Calculated properties

Q: What does G0W0 and the Wannier-Mott model, for the lowest exciton, which may be dark or indirect give for InSb₂S₄Cl in C2/m (structure from r2SCAN with the rVV10 vdW correction) (remark: with the binding by the Wannier–Mott model)?
A: The calculated optical (excitonic) gap is 2.30 eV.
As measured, InSb2S4Cl (C2/m) has a band gap of 1.8 eV (UV-vis diffuse reflectance).

Task: estimate the GGA-PBE result for BaTe₄O₉ in C2/c.
Answer: ε_s 18.8
Experimentally, BaTe4O9 (phase not stated) has a static permittivity of 17.5 (ceramic, microwave frequency (GHz)).

Q: What does r²SCAN give for SnP2S6 in R3?
A: The lattice constant a is 6.074 angstrom and the c-axis lattice parameter is 20.298 angstrom.
In experiments on it, a = 5.999, c = 19.424 Å (layered rhombohedral R3, hexagonal setting).

Q: What does HSEsol give for orthorhombic thulium orthoferrite (remark: in its own antiferromagnetic order; 4f moments left out)?
A: The net spin moment is 0.00 Bohr magnetons per atom.

Q: What does r2SCANh give for InCsCl₃ in I4/m?
A: The lattice constant a is 17.080 angstrom and the c-axis lattice parameter is 11.096 angstrom.

Q: What does G0W0@PBE give for Nb₃Se₅Cl₇ in P2₁/m (structure from r2SCAN with the rVV10 vdW correction)?
A: The calculated lowest direct bandgap is 2.04 eV.
In experiments on it, the band gap is 1.49 eV (monoclinic, 300 K).

Q: What does PBEsol, Reuss's bound at 300 K, on the crystal relaxed again in that give for hexagonal close-packed rhenium?
A: The B_0 is 383 GPa.
In experiments on Re (P63/mmc), the bulk modulus is 372 GPa (hcp, earlier compression experiment).

Task: estimate the RPBE result for V2AlC MAX phase in P63/mmc.
Answer: E_form -0.51 eV atom⁻¹
As measured, V2AlC (P63/mmc) has a formation enthalpy of -188 kJ/mol (give or take 0.037, at 298 K, from a reaction's equilibrium temperature).

Q: What does r2SCAN+rVV10 with independent particles and HSE06's gap, where absorption reaches 1 per μm give for rock-salt potassium bromide in Fm3̄m (structure from r2SCAN with the rVV10 vdW correction)?
A: The calculated optical (excitonic) gap is 5.69 eV.
Experimentally, it has a band gap of 7.4 eV.

Q: What does evGW0 give for orthorhombic barium bromide (structure from r2SCAN with the rVV10 vdW correction)?
A: The calculated lowest direct bandgap is 7.08 eV.

Task: estimate the G0W0@r2SCAN result for Cd₄P₂I₃ in Pbca (structure from r2SCAN with the rVV10 vdW correction).
Answer: calculated lowest direct bandgap 2.52 eV

Task: estimate the LAK result for barium manganite (BaMnO₃) in P6₃mc.
Answer: spin moment of manganese 2.50 Bohr magnetons
When BaMnO3 (P63/mmc) is measured, the ordered moment is 1.31 μB (for Mn, 1.7 K, neutron powder diffraction).

Task: estimate the GGA-PBE result for Ga₄Mn in Im3̄m.
Answer: mean atomic volume 17.5 Å3/atom

Q: What does HSE06+D3 give for potassium lead chloride (KPb₂Cl₅) in P2₁/c (remark: it relaxed far from the starting structure)?
A: The mean atomic volume is 26.6 Å3/atom.
In experiments on it, the volume is 27.44 Å³/atom (diffraction).

Q: What does PET-OMat (a learned potential that was trained on PBE), at its own relaxed structure and not DFT's give for L12 PbPd₃?
A: The E_form is -0.29 eV atom⁻¹.
When it is measured, the formation enthalpy is -118.4 kJ/mol (high-temperature direct synthesis calorimetry).

Q: What does GGA-PBEsol give for sulvanite VCu₃S₄?
A: The ω_max(Γ) with LO-TO splitting is 457 cm^-1.

Q: What does vdW-DF-cx give for rhombohedral boron carbide in R3̄m?
A: The mean atomic volume is 7.4 Å3/atom.

Task: estimate the vdW-DF2 result for lanthanum calcium oxyborate (Ca₄LaO(BO₃)₃) in Cm.
Answer: E_form -3.32 eV atom⁻¹

Q: What does r2SCAN+D4 give for Ag₂Gd in I4/mmm?
A: The E_form is -0.24 eV atom⁻¹.

Q: What does HSEsol give for zinc-blende aluminum arsenide in F4̄3m?
A: The ω_max(Γ) with LO-TO splitting is 406 cm^-1 and the ω_LO(Γ) is 406 cm^-1.
As measured, it has a zone-centre LO phonon of 404 cm⁻¹ (298 K, approximate value, Raman scattering).

Task: estimate the MS2 result for Cu₂Y in Imma.
Answer: mean atomic volume 17.4 Å3/atom
Measurements on it find a volume of 18.07 Å³/atom (diffraction).

Q: What does r2SCAN+D3, with HSE06's ε∞ give for orthorhombic YFeO3 in Pnma?
A: The ε_s is 28.0.

Q: What does rev-vdW-DF2 give for mercurous fluoride (HgF) in I4/mmm?
A: The calculated lowest direct bandgap is 2.48 eV.

Q: What does B3LYP give for K2FeGe3Se8 in P21 (remark: it relaxed far from the starting structure)?
A: The spin moment of iron is 3.46 Bohr magnetons.

Q: What does SCAN give for T′-phase neodymium cuprate (remark: without LO-TO splitting)?
A: The ω_max(Γ) is 513 cm^-1.
In the lab, it shows a highest zone-centre phonon of 510 cm⁻¹ (single crystal, 300 K, infrared reflectance).

Q: What does PBE+D3 give for diamond cubic silicon?
A: The lattice constant a is 5.421 angstrom.
Experimentally, it has a = 5.431 Å (crystalline).

Q: What does GGA-PBEsol give for NaInTe₂O₆ in Pbca?
A: The E_form is -1.36 eV atom⁻¹.

Q: What does r2SCAN+D3 give for pyrite-type platinum diarsenide?
A: The mean atomic volume is 17.8 Å3/atom.
As measured, PtAs2 (Pa-3) has a volume of 17.70 Å³/atom (diffraction).

Q: What does r2SCAN-L give for D024 Pd₃Zr in P6₃/mmc?
A: The lattice constant a is 5.680 angstrom and the c-axis lattice parameter is 9.332 angstrom.
Experiment gives it a = 5.623, c = 9.254 Å (TiNi3 type).

Q: What does vdW-DF3-opt2 give for Cr23C6 in Fm-3m?
A: The spin moment of chromium is 0.00 Bohr magnetons.

Task: estimate the rVV10 result for C15 ZrCr2 in Fd-3m.
Answer: B_0 181 GPa
Experiment gives it a bulk modulus of 162 GPa (C15).

Q: What does BLYP give for omega-tungsten diboride?
A: The lattice constant a is 3.038 angstrom and the c-axis lattice parameter is 14.277 angstrom.
When it is measured, a = 2.986, c = 13.887 Å (polycrystal, Guinier X-ray powder diffraction).